Computed values

We ran Stillinger-Weber (force field) on Hg2Cd4SeS5 (P3m1, #156) and found that its bulk modulus is 62 GPa.
We ran WC on CaSrAsBr (P4/mmm, #123) (remark: without LO-TO splitting) and found that its top optical phonon is 178 cm⁻¹.
When elpasolite ScNaCs2Cl6 is calculated with hybrid DFT (HSE06), the calculated smallest direct gap is 5.647 eV.
We ran SevenNet-l3i5 (machine-learned potential) on Ti7NiSi8 (Pm) and found that its energy of formation is -0.70 eV per atom.
When FeCrV2 (P4/mmm, #123) is calculated with DFT-PBEsol, the energy of formation is -0.19 eV per atom.
We ran DFT (LDA) on C11b NbSi2 (+1% biaxial strain in the (001) plane, other dimensions held) and found that its lowest optical phonon at the zone centre (negative if imaginary) is 254.1 cm⁻¹.
When Cd2PCl (R-3m) is calculated with DFT (r2SCAN), the volume is 22.5 Å³ per atom.
When W2Mg (Fd-3m, #227) is calculated with PET-OMAD-S (machine-learned potential), the shear modulus (Hill average) is 84.59 GPa, the Young's modulus (Hill average) is 219.0 GPa, the elastic constant C11 is 266.1 GPa, the elastic constant C12 is 132.9 GPa, the elastic constant C44 is 99.31 GPa and the Poisson's ratio (Hill average) is 0.294.
We ran MACE-MPA-0 (machine-learned potential) on IrO2 (Pa-3) and found that its volume is 10.2 Å³ per atom. Experiment gives IrO2 (P42/mnm) a volume of 10.68 Å³/atom (diffraction).
When AgCuCr2Se4 (Cm) (+3% biaxial strain in the (001) plane) is calculated with MACE-MPA-0 (machine-learned potential), the energy relative to the unstrained cell is 11.70 meV/atom and the mean in-plane stress, positive in tension is 2.978 GPa.
We ran WC on Fe3PdNi2 (C2/m) and found that its density of states within about 0.2 eV of the Fermi level is 0.808 states/eV per atom, its spin polarisation near the Fermi level is -60.90 % and its largest spin moment on one atom is 2.797 μB.
When AlGaO3 (R32, #155) (on the lattice of InAlO3) is calculated with DFT-PBE, the calculated smallest direct gap is 2.321 eV. Experimentally, AlGaO3 (alloy, R-3c) has a band gap of 6.45 eV (film, XPS energy-loss onset).
We ran SCAN on C54 TiGe2 (Fddd, #70) (remark: doubtful: it includes the strain energy of another functional's geometry) and found that its energy of formation is -0.47 eV per atom.
When NiInCs2F6 (Fm-3m, #225) is calculated with PBE+U, the volume is 17.6 Å³ per atom.
When Nb2ZnCo2O8 (C2/c, #15) is calculated with PBE+U, the energy of formation is -2.31 eV per atom.
We ran DFT-PBE on W3TaSi8 (C2/m, #12) (+3% uniaxial strain along [100]) and found that its volume is 14.2 Å³ per atom.
We ran DFT-PBEsol on FeNi3 (Pmmn, #59) and found that its net moment is 1.13 μB per atom. Measurements on Fe0.25Ni0.75 (Pm-3m) find a saturation moment per atom of 1.22 μB (single crystal, 300 K, atomically ordered, volume magnetization).
We ran DFT-PBEsol on CuCl (Fm-3m) (remark: doubtful) and found that its shear modulus (Hill average) is 5.89 GPa, its Young's modulus (Hill average) is 17.20 GPa and its Poisson's ratio (Hill average) is 0.461. In the lab, CuCl (F-43m) shows a shear modulus of 8.9 GPa and a Young's modulus of 24.8 GPa. In the lab, CuCl (zincblende, F-43m) shows a Poisson's ratio of 0.396 (Hill average from single-crystal stiffnesses, ultrasonic pulse).
When S (P3221, #154) is calculated with DFT-PBEsol, the density is 2.136 g/cm³, the mean distance to the nearest neighbour is 2.069 Å, the lattice constant a is 4.436 Å, the lattice constant c is 4.387 Å and the mean distance from the S site to its 2 nearest neighbours is 2.069 Å. When S (rhombic α, Fddd) is measured, the density is 2.07 g/cm³ (293 K).
When ordered CoGe0.4Si0.6 (P4/mmm, #123) (-0.5% biaxial strain in the (001) plane) is calculated with DFT-PBE, the strain normal to the (001) plane is 0.606 %.
When Hg4S2SeTe (P3m1) (P3m1 order with 10% unlike pairs) is calculated with DFT-PBE, the density is 7.338 g/cm³, the mean distance to the nearest neighbour is 2.657 Å, the lattice constant a is 4.404 Å and the lattice constant c is 28.92 Å.
We ran HSE03 on Ba2SbTaO6 (R-3, #148) and found that its calculated smallest direct gap is 2.479 eV.
When HfVSi2 (Pmn21) is calculated with AM05, the volume is 14.7 Å³ per atom.
We ran DFT-PBEsol on D03 GaFe3 (Fm-3m, #225) and found that its volume is 11.4 Å³ per atom. As measured, GaFe3 (Pm-3m) has a volume of 12.45 Å³/atom (diffraction).
We ran vdW-DF2 on simple cubic Sn and found that its density of states within about 0.4 eV of the Fermi level is 0.712 states/eV per atom.
When PbHfBa2O6 (P4/mmm, #123) (+1.5% biaxial strain in the (001) plane) is calculated with HSE06@PBE (remark: doubtful: the step to a band edge, which was taken from another method's bands, may not hold here), the calculated band gap is 1.80 eV.
We ran WC on α-Ga2O3 (+2.4% uniaxial strain along [0001]) and found that its calculated band gap is 2.14 eV. When unstrained Ga2O3 (α, corundum, R-3c) is measured, the band gap is 5.1 eV.
When a sheet of WMoS2Te2 is calculated with DFT-PBEsol, the electron affinity is 3.73 eV.
We ran DFT-PBE on PdIrMn6 (P-6m2, #187) (-1.6% uniaxial strain along [0001]) and found that its lattice constant a is 5.219 Å, its lattice constant c is 3.965 Å, its density is 11.15 g/cm³, its mean distance to the nearest neighbour is 2.427 Å, its shortest distance from Ir to its first shell of neighbours is 2.571 Å and its longest distance from Ir to its first shell of neighbours is 2.613 Å.
When MnCu3 (Pmmm, #47) (-1.5% biaxial strain in the (001) plane) is calculated with PET-OMat-S (machine-learned potential) (remark: doubtful: it relaxed to a cell whose proportions differ from the given one's by over 8%), the volume is 12.2 Å³ per atom.
When CuLi2P (Cmcm, #63) is calculated with PET-OMat-S (machine-learned potential), the energy of formation is -0.54 eV per atom.
We ran PBE0@PBE on InGaO3 (Cm) (+3% uniaxial strain along [001]) and found that its calculated band gap is 3.38 eV. Measurements on unstrained InGaO3 (β-Ga2O3 type, C2/m) find a band gap of 3.3 eV (approximate).